Calculated properties

compound & symmetry & method & result & expt. \\
\hline
SrBe2N2 & I4/mcm & HSE & calculated least direct gap 3.18 eV; calculated band gap with spin-orbit coupling 3.06 eV & - \\
wurtzite BP & - & r2SCAN+rVV10 & calculated least direct gap 2.89 eV & BP (F-43m): smallest direct gap = 4.25 eV (film, photo- and electroreflectance) \\
SnCl4·3H2O & P21/c & HSE & calculated least direct gap 4.87 eV; calculated band gap with spin-orbit coupling 4.86 eV & - \\
Al$_{2}$BiO$_{6}$Y & No. 31 & HSE & calculated least direct gap 4.53 eV; calculated band gap with spin-orbit coupling 3.46 eV & - \\
Mg$_{2}$O$_{4}$Zr & No. 12 & HSE & calculated least direct gap 5.57 eV & - \\
Cu$_{2}$LiPS$_{4}$ & No. 31 & HSE & calculated least direct gap 2.37 eV & - \\
Br$_{3}$LiPb$_{3}$Se$_{4}$Si & No. 147 & HSE & calculated least direct gap 3.07 eV; density 5.30 g/cm³; energy above competing phases 31 meV/atom & - \\
AsCsS$_{3}$ & No. 64 & HSE & calculated least direct gap 2.34 eV & - \\
As$_{2}$O$_{6}$Pb & No. 162 & HSE & calculated least direct gap 4.21 eV; calculated band gap with spin-orbit coupling 3.64 eV & - \\
O$_{8}$PbSrW$_{2}$ & No. 82 & HSE & calculated least direct gap 5.08 eV; calculated band gap with spin-orbit coupling 4.36 eV & - \\
Hf3TeO8 & P21/c & HSE & calculated least direct gap 4.14 eV & - \\
Be$_{3}$H$_{4}$Te$_{5}$Zn$_{4}$ & No. 1 & r2SCANh & calculated least direct gap 2.82 eV; density 4.75 g/cm³; energy above competing phases 21 meV/atom & - \\
Tl3TaO4 & Pmn21 & HSE & calculated least direct gap 3.63 eV; calculated band gap with spin-orbit coupling 2.81 eV; density 7.74 g/cm³; energy above competing phases 48 meV/atom & - \\
NaSbSe2 & P21/c & r2SCAN+rVV10 & calculated least direct gap 1.03 eV & NaSbSe2 (Fm-3m): band gap = 1.3 eV (298 K, approximate) \\
BO$_{3}$PSr$_{3}$ & No. 194 & HSE & calculated least direct gap 3.16 eV; calculated band gap with spin-orbit coupling 2.91 eV & - \\
ordered Hf$_{0.5}$Ti$_{0.5}$O$_{2}$ & No. 13 & HSE & calculated least direct gap 4.98 eV & - \\